| Crystal | Space group | System | Theory | Remark | Result | measured |
|---|---|---|---|---|---|---|
| (010)-oriented ordered Sb2Se0.5Te2.5 surface | Cm, no. 8 | 8.5 Å film | PBE | - | ionization potential 5.0 eV | - |
| niobium monoboride | I4/mmm, no. 139 | - | PET-OMat-S (machine-learned potential) | - | volume 12 Å³/atom | NbB (Cmcm): volume 11.39 Å³/atom (diffraction) |
| (100)-oriented ordered Hf0.5Zr0.5O2 surface | I-4m2, no. 119 | 8.0 Å film | PBEsol | - | electron affinity 2.9 eV | - |
| YAlScGaN4 | Cm, no. 8 | - | PBEsol | - | bulk modulus 91 GPa | - |
| titanium tantalum silicide (TiTaSi2) | Immm, no. 71 | (100) surface plane, 7.1 Å film | WC | doubtful: it includes the strain energy of another functional's geometry | surface energy 2.2 J/m2 | - |
| (111)-oriented c-elemental silicon surface | - | 6.3 Å film, hydrogen-capped | r²SCAN | - | electron affinity 3.4 eV | - |
| (100)-oriented epsilon-Au3In surface | - | 7.2 Å film | PET-OMat-S (machine-learned potential) | - | surface energy 0.5 J/m2 | - |
| (001)-oriented B1 hafnium(III) nitride surface | - | 6.7 Å film | PBEsol | - | surface energy 1.7 J/m2 | - |